Compound, Symmetry, Case, Method, Result, experiment
tetragonal SmVO₄, No. 141, -, HSE06, ΔH_f -3.14 eV per atom, -
trigonal Cs₃Sb₂Br₉, No. 164, -, r²SCAN, ρ 4.18 g/cc; E_hull (compound itself excluded from the hull) -32 meV atom⁻¹; cohesive energy 2.72 eV per atom, -
D019 Fe3Sn, P63/mmc, -, r²SCAN, site magnetic moment (max.) 2.78 Bohr magnetons; saturation magnetisation μ_0M_s 1.64 T; unsigned degree of spin polarisation at E_F 31 %; ferromagnetic stabilization energy relative to the lowest competing magnetic order 49 meV per magnetic atom, "ordered moment 2.27 μB (single crystal, for Fe, 2 K, SQUID saturation magnetisation per Fe), saturation magnetisation 1.48 T (300 K)"
Mo₃Mn₃B₄ (102) surface, No. 38, -, r²SCAN, surface energy σ 3.06 J m⁻², -
Cd₄Te₂SeS, No. 121, -, HSE06+D3, calculated smallest valence-to-conduction band separation at the same k-point 1.45 eV; calculated E_g (with SOC) 1.21 eV; ρ 5.72 g/cc; E_hull (compound itself excluded from the hull) 26 meV atom⁻¹, -
Ca₂AgSn₂, No. 12, point defect v_Sn×, r²SCAN, change in total cell magnetization due to one vacancy 0.00 Bohr magnetons, -
Sc₃SnN₂ (10-12) surface, No. 194, -, r2SCAN+rVV10, vacuum work function 3.24 eV, -
Au2TlBi4, P42/mnm, (100) surface, r2SCAN+rVV10, surface energy σ 0.41 J m⁻², -
wurtzite CoO, P63mc, -, HSE06, calculated bandgap energy 2.22 eV, -
AgZn₂AlO₄, No. 121, carriers: electrons, "PBEsol, with HSE06's band energies", acoustic-phonon resistivity share ρ_ac/ρ for electrons (nearest 5%) 15 %; DOS effective mass m*_d of electrons with HSE06 band energies 0.30 m₀, -
Sr₄As₂O (110) surface, No. 139, -, r2SCAN+rVV10, surface energy σ 0.75 J m⁻², -
rock-salt HgPo, -, -, r2SCAN+rVV10, volume per atom 29.9 Å^3/atom, volume 30.52 Å³/atom (diffraction)